DFT results

With HSE06, we obtain for Sb₄O₅ (space group I4̄m2) a theoretical minimum vertical gap between the valence and conduction bands of 3.08 eV.
Calculations on Pd3P2S8 (space group P-3m1) with HSE06 yield a theoretical minimum vertical gap between the valence and conduction bands of 2.85 eV, a density of 3.16 g cm⁻³ and a ΔE vs. competing phases of -68 meV per atom.
With HSE06, we obtain for NaSrGaH₆ (space group F4̄3m) a theoretical minimum vertical gap between the valence and conduction bands of 3.22 eV.
With r2SCAN, we obtain for sodium hexafluorobismuthate (space group Fm3̄m) a theoretical minimum vertical gap between the valence and conduction bands of 3.81 eV.
With HSE06, we obtain for OsSbTe (space group P2₁/c) a theoretical minimum vertical gap between the valence and conduction bands of 1.80 eV and a theoretical band gap including spin-orbit coupling of 1.38 eV.
Calculations on GeSi₅P₄ (space group Imm2) with r2SCAN yield a theoretical minimum vertical gap between the valence and conduction bands of 0.98 eV.
Calculations on Cd(OH)2 (space group P-3m1) with HSE06 yield a theoretical minimum vertical gap between the valence and conduction bands of 3.85 eV.
Calculations on Tl₂Ga₂Sb₂O₇ (space group P3̄m1) with HSE06 yield a theoretical minimum vertical gap between the valence and conduction bands of 3.99 eV.
With r2SCAN, we obtain for KCaIrH₆ (space group F4̄3m) a theoretical minimum vertical gap between the valence and conduction bands of 3.61 eV.
Calculations on TlLaSe₂ (space group P6₃/mmc) with HSE06 yield a theoretical minimum vertical gap between the valence and conduction bands of 2.75 eV and a theoretical band gap including spin-orbit coupling of 2.10 eV.
Measurements on GeSe (Pnma) find a smallest direct gap of 1.15 eV (single crystal, room-temperature absorption). With HSE06, we obtain for α-germanium selenide a theoretical minimum vertical gap between the valence and conduction bands of 0.37 eV.
Calculations on RbCa₂ScO₄ (space group Cmmm) with HSE06 yield a theoretical minimum vertical gap between the valence and conduction bands of 4.74 eV.
Experiment gives KH2PO4 (I-42d) an optical gap of 7.0 eV (approximate one-photon absorption edge). Calculations on orthorhombic potassium dihydrogen phosphate with HSE06 yield a theoretical minimum vertical gap between the valence and conduction bands of 7.43 eV.
With HSE06, we obtain for Si(OH)₂F₂ (space group Pbca) a theoretical minimum vertical gap between the valence and conduction bands of 8.40 eV.
With HSE06, we obtain for MgPH (space group C2) a theoretical minimum vertical gap between the valence and conduction bands of 3.32 eV.
With HSE06, we obtain for cubic cesium lead bromide a theoretical minimum vertical gap between the valence and conduction bands of 2.13 eV.
Calculations on Ag3VO4 (space group R3c) with HSE06 yield a theoretical minimum vertical gap between the valence and conduction bands of 2.53 eV.
With HSE06, we obtain for cubic double perovskite strontium aluminum niobate a theoretical minimum vertical gap between the valence and conduction bands of 4.52 eV.
With HSE06, we obtain for PbSO3 (space group P21/m) a theoretical minimum vertical gap between the valence and conduction bands of 4.44 eV.
With HSE06, we obtain for Cs₂VOF₅ (space group Imm2) a theoretical minimum vertical gap between the valence and conduction bands of 4.96 eV.
Calculations on LaBi2O4I (space group P4/mmm) with HSE06 yield a theoretical minimum vertical gap between the valence and conduction bands of 2.49 eV and a theoretical band gap including spin-orbit coupling of 1.63 eV.
With HSE06, we obtain for NaIn(CO₃)₂ (space group Pbca) a theoretical minimum vertical gap between the valence and conduction bands of 5.63 eV and a density of 3.63 g cm⁻³.
Calculations on Pb(N₃)Cl (space group P2₁/m) with r²SCAN+rVV10 yield a theoretical minimum vertical gap between the valence and conduction bands of 3.25 eV.
Calculations on Hg₃(BO₃)Cl (space group R3m) with HSE06 yield a theoretical minimum vertical gap between the valence and conduction bands of 3.24 eV.
With HSE06, we obtain for InSCl (space group Pmmn) a theoretical minimum vertical gap between the valence and conduction bands of 2.62 eV.
Calculations on Ba2LuCuO4 (space group P4/mmm) with HSE06 yield a theoretical minimum vertical gap between the valence and conduction bands of 3.39 eV.
With r2SCAN, we obtain for T2-MgAl₂C₂ (space group P3̄m1) a theoretical minimum vertical gap between the valence and conduction bands of 3.39 eV.
Measurements on CaIn2O4 (orthorhombic, Pnma) find a band gap of 3.88 eV (powder, diffuse reflectance). Calculations on CaIn2O4 (space group Fd-3m) with HSE06 yield a theoretical minimum vertical gap between the valence and conduction bands of 3.58 eV, a density of 5.57 g cm⁻³ and a ΔE vs. competing phases of -21 meV per atom.
Calculations on RbSn₂Cl₅ (space group I4/mcm) with HSE06 yield a theoretical minimum vertical gap between the valence and conduction bands of 3.88 eV.
With HSE06, we obtain for Hg3Zn2(PO4)2 (space group P21/c) a theoretical minimum vertical gap between the valence and conduction bands of 3.51 eV.
Calculations on Rb2W4O13 (space group Cmm2) with HSE06 yield a theoretical minimum vertical gap between the valence and conduction bands of 3.99 eV and a theoretical band gap including spin-orbit coupling of 3.46 eV.
Measurements on WS2 (P63/mmc) find a smallest direct gap of 2.0 eV (300 K, A exciton transition energy, exciton binding not added). Calculations on 2H-tungsten disulfide with HSE06 yield a theoretical minimum vertical gap between the valence and conduction bands of 2.28 eV.